Calculated properties

Ni₃Au₃Sn₂ [#6], biaxial ε_∥ = +1%, (001) plane | DFT-PBEsol | calculated bandgap: 0.00 eV
HfZrTi₂O₈ [#44] | DFT-PBEsol | lattice parameter a: 6.669 Å | lattice constant b: 6.680 Å | lattice parameter c: 6.172 Å | crystal density: 5.960 g/cm3 | mean distance to the closest neighbouring atom: 1.964 Å | shortest bond length from Hf to its first coordination sphere: 2.053 Å
PbHgO2 [Pmma] | PBE+D3(BJ) | near-Fermi-level density of states (DOS, window half-width ≈ 0.2 eV): 0.220 states/eV per atom
LiBSe₂ [#156], biaxial ε_∥ = -1.5%, (0001) plane | DFT (LDA) | frequency of the lowest Γ-point optical mode (negative values denote imaginary frequencies): 61.16 cm⁻¹
defect chalcopyrite mercury gallium selenide | DFT-r2SCAN | volume per atom: 26.2 A^3/atom
yttrium orthoaluminate [#167], biaxial ε_∥ = +3%, (0001) plane | DFT-PBE (remark: without LO-TO splitting) | ω_max(Γ): 683 cm⁻¹
LaFeGa₃ [#194] | DFT-PBE | highest spin moment of any atom: 1.980 Bohr magnetons
PbZnSe₂, 2D sheet, both in-plane lattice constants changed by +1.5% | PBE0@PBE (remark: doubtful) | valence band maximum below the vacuum level: 6.87 eV
MgCuPCl [#25], uniaxial [100] strain of -0.75% | SevenNet-0 (machine-learned potential) | E(ε) − E(0): 0.096 meV atom⁻¹ | uniaxial tensile stress (negative in compression): -0.201 GPa
LaLuGeI₂, 2D sheet, both in-plane lattice constants changed by +2.4% | DFT-PBE | harmonic average of the effective mass of holes over crystal directions: 0.445 m_0
molybdenum trioxide, 2D sheet, both in-plane lattice constants changed by +0.8% | TPSS | electron affinity (EA): 6.51 eV
monoclinic GaAlO₃ [#12], sheared by +5.4% between the [001] and [010] axes | DFT-PBEsol | electron band mass: 0.32 m_0
ordered TiSi₀.₅Ge₁.₅ [#8] | DFT-PBE | near-Fermi-level density of states (DOS, window half-width ≈ 0.2 eV): 0.568 states/eV per atom
HfTaSi2 [P4/mmm] | rSCAN (remark: doubtful: it includes the strain energy of another functional's geometry) | formation energy: -0.33 eV per atom
ZrOS [F-43m] | DFT-PBEsol | electron band mass: 0.45 m_0
alpha-magnesium, biaxial ε_∥ = -3.6%, (112̄0) plane | rVV10 | near-Fermi-level density of states (DOS, window half-width ≈ 0.2 eV): 0.397 states/eV per atom | mean in-plane normal stress in the tension-positive convention: -2.216 GPa
tin(IV) fluoride [#139] | DFT (LDA) | volume per atom: 12.2 A^3/atom [observed: volume = 13.01 Å³/atom (diffraction)]
NaMg₁₄V [#187], +1.6% (0001) biaxial strain, out-of-plane dimension fixed | MACE-MPA-0 (machine-learned potential) | E(ε) − E(0): 2.897 meV atom⁻¹ | mean in-plane normal stress in the tension-positive convention: 1.220 GPa
lead hafnate [#62] | WC | ΔE relative to Pm3̄m: -24.63 meV atom⁻¹
MgInAlO₄ [#160], pressure: 6 GPa | PET-OMat-S (machine-learned potential) | volume per atom: 11.1 A^3/atom
silver niobate [#221] | PBE0 | calculated bandgap: 3.46 eV [observed: AgNbO3 (phase not stated): band gap = 2.8 eV (approximate)]
Ga2B3N3As2 [Cm] | DFT-PBE | shortest bond length from B to its first coordination sphere: 1.511 Å | maximum distance from B to its first-shell neighbors: 1.684 Å
V₂TaNbSe₈ [#12] | DFT-PBEsol (remark: doubtful: it includes the strain energy of another functional's geometry) | formation energy: -0.64 eV per atom
L12 Mg₃Sn | PET-MAD-S 1.6 (machine-learned potential) | bulk modulus: 45 GPa
W₂MoReS₈ [#187] | PBE+D3(BJ) | volume per atom: 17.3 A^3/atom
anatase hafnium oxide | DFT-PBE | volume per atom: 14.0 A^3/atom [observed: HfO2 (P21/c): volume = 11.53 Å³/atom (diffraction)]
CSi2O6 [C222] | SevenNet-l3i5 (machine-learned potential) | formation energy: -2.08 eV per atom
RuCo₂NiSi₈ [#47] | PET-OMat-S (machine-learned potential) | arithmetic mean of the Voigt and Reuss shear moduli: 45.40 GPa | Young's modulus (Voigt–Reuss–Hill average): 124.1 GPa
V2OTeI2 [P4mm], at 8 GPa | r2SCAN+rVV10 | calculated bandgap: 0.00 eV
Mn₅Ga₃B [#193] | DFT-PBE | highest spin moment of any atom: 2.540 Bohr magnetons
Mo2S3Se [P21/m] | r2SCAN+rVV10 (remark: doubtful: it includes the strain energy of another functional's geometry) | energy difference ΔE with respect to the Pmm2 ordered configuration: -0.746 meV atom⁻¹
Pb₂NbZrO₆ [#123] | MACE-MPA-0 (machine-learned potential) | volume per atom: 14.4 A^3/atom